DFT results

r2SCAN meta-GGA predicts that wolframite-type MgMoO4 (P2/c, No. 13) has an electron band mass of 1.81 m_e.
DFT (PBEsol) predicts that Mg1 Rb2 Se4 Si1 (I-42m, No. 121) (remark: without LO-TO splitting) has a top zone-centre optical mode of 409 cm-1.
MN15 gives Al2 P2 S5 Se1 (Cm, No. 8) a computed bandgap energy of 3.46 eV.
DFT (PBEsol) gives CsRb3Fe2O4 (Amm2) a ΔE_f of -1.09 eV per atom.
r2SCAN meta-GGA predicts that antiperovskite Co3MgC (remark: doubtful: the cells may be in different spin or electronic states, so their differences needn't come from the stated change) has a DOS within ~0.4 eV of E_F of 0.674 states/eV per atom.
optB86b-vdW predicts that Sn4SSe7 (P3m1) has a directionally averaged hole effective mass (harmonic mean) of 0.496 m_e.
SevenNet-l3i5 (machine-learned potential) predicts that BiInO3 (Pna21) (+2.4% biaxial strain in the (001) plane, other dimensions held) has an energy relative to the unstrained structure of 12.71 meV per atom and an avg. in-plane stress (+ = tension) of 5.485 GPa.
DFT (PBEsol) gives Ga2TeSSe (Cc) a directionally averaged hole effective mass (harmonic mean) of 0.429 m_e, a polycrystalline shear modulus in the Voigt-Reuss-Hill approximation of 14.84 GPa, an aggregate Young's modulus Y (VRH) of 36.64 GPa, a highest phonon frequency at q = 0 for the cell used in the calculation of 349.9 cm-1, a Hill-averaged Poisson ratio of 0.234 and a longitudinal sound velocity v_l (polycrystalline) of 3.096 km/s.
PET-OMat-S (machine-learned potential) predicts that VAl2 (Cmmm) has a polycrystalline shear modulus in the Voigt-Reuss-Hill approximation of 69.68 GPa, an aggregate Young's modulus Y (VRH) of 175.3 GPa, a Hill-averaged Poisson ratio of 0.258, a longitudinal sound velocity v_l (polycrystalline) of 7.327 km/s, a polycrystalline transverse sound velocity of 4.187 km/s and a Θ_D (elastic) of 566.6 K.
DFT (PBEsol) predicts that Au3 Nb1 (P63/mmc, No. 194) has an elastic constant C33 of 342.5 GPa, an elastic constant C44 of 65.89 GPa, a Hill-averaged Poisson ratio of 0.374, a longitudinal sound velocity v_l (polycrystalline) of 3.929 km/s, a polycrystalline transverse sound velocity of 1.762 km/s and a Θ_D (elastic) of 229.4 K.
DFT (PBEsol) gives Au1 Sb1 Sn2 (R-3m, No. 166) a ΔE_f of -0.10 eV per atom.
In the lab, unstrained Ca3WO6 (P21/c) shows a volume of 12.91 Å³/atom (diffraction). DFT (PBEsol) gives double perovskite Ca3WO6 (biaxially strained by +1.2% in the (100) plane) a mean atomic volume of 12.9 Å^3/atom.